DFT results

time-dependent r2SCAN run on GaFeMn (P63/mmc, No. 194) finished: TDDFT principal electron energy-loss peak position = 19.5 eV
optB86b-vdW run on calcite-type CdCO3 finished: mass density = 4.95 g/cm^3, energy relative to competing phases = -162 meV/atom [experiment: density = 5 g/cm³ (otavite)]
HSEsol run on HgMg2Te3 (Cc, No. 9) (remark: without LO-TO splitting) finished: maximum zone-center phonon frequency (no LO-TO splitting) = 268 1/cm
hybrid DFT (HSE06) run on ScAlCO (R-3m), temperature: 300, grain: 20 finished: κL along c at 300 K (HSE06, phonon BTE) = 17.68 W/mK
DFT (r2SCAN) run on Bi2FeO6 (P42/mnm) finished: net magnetic moment μ = 0.0 Bohr magnetons per atom
Boltzmann equation in r2SCAN run on chalcopyrite CdSnP2 (I-42d) finished: off-diagonal fraction κOD/κL at 300 K (BTE, r2SCAN) = 1.00 %, max-to-min anisotropy ratio of the phonon thermal conductivity at 300 K from r²SCAN BTE calculations = 1.03, lattice thermal conductivity along the least conductive direction at 300 K (BTE, r2SCAN) = 16.92 W/mK, r2SCAN BTE mode-averaged phonon linewidth normalized by frequency at 300 K = 0.50 %, r2SCAN direction-averaged lattice thermal conductivity κL at 300 K = 17.1 W/mK [experiment: thermal conductivity = 14 W/(m K) (chalcopyrite, 300 K)]
r2SCAN+rVV10 run on YAB (YAl3B4O12) finished: shear modulus μ = 92 GPa, Young's modulus of elasticity = 240 GPa
DFT (r2SCAN) run on Al2InP3 (Cc, No. 9) finished: mass density = 3.28 g/cm^3, energy relative to competing phases = 3 meV/atom, cohesive energy (E_coh) = 3.91 eV per atom
DFT (r2SCAN) run on SrPd2Ge2 (I4/mmm) finished: heat of formation = -0.7 eV per atom
DFT (r2SCAN) run on ordered PdIn0.5Ga0.5(11-21) surface (P63/mmc, No. 194) finished: γ_surf = 1.3 J m-2
hybrid DFT (HSE06) run on Bi3Ca5O (Fmmm, No. 69) finished: V/N = 29 Å³/atom
Boltzmann equation in r2SCAN+rVV10 run on rhombohedral Bi2Te3 (R-3m) finished: off-diagonal fraction κOD/κL at 300 K (BTE, r2SCAN) = 5.14 %, max-to-min anisotropy ratio of the phonon thermal conductivity at 300 K from r²SCAN BTE calculations = 2.99, lattice thermal conductivity along the least conductive direction at 300 K (BTE, r2SCAN) = 0.74 W/mK, r2SCAN BTE mode-averaged phonon linewidth normalized by frequency at 300 K = 2.11 %, orientation-averaged phonon thermal conductivity at 300 K from r²SCAN Boltzmann transport calculations = 1.72 W/mK [experiment: thermal conductivity = 3 W/(m K) (tetradymite, 300 K)]
an optimally tuned hybrid with spin-orbit coupling run on SnMgO3 (R3c, No. 161) finished: calculated energy band gap = 5.1 eV [experiment: SnMgO3 (phase not stated): optical gap = 3.38 eV (film, direct allowed, spray-deposited from 1:1 Mg:Sn solution, annealed at 500 C, Tauc plot)]
r2SCAN's bands and phonons, by Fröhlich's formula run on Ca2CdN2 (I4/mmm) finished: larger of the electron and hole Fröhlich coupling constants, using r2SCAN phonons = 1.5
hybrid DFT (HSE06) run on Dy3BiO4Cl4 (P4mm) (remark: 4f levels left out) finished: calculated smallest direct gap = 5.74 eV
rev-vdW-DF2 run on HgCl2 (Pnma) finished: V/N = 27 Å³/atom [experiment: volume = 27.37 Å³/atom (diffraction)]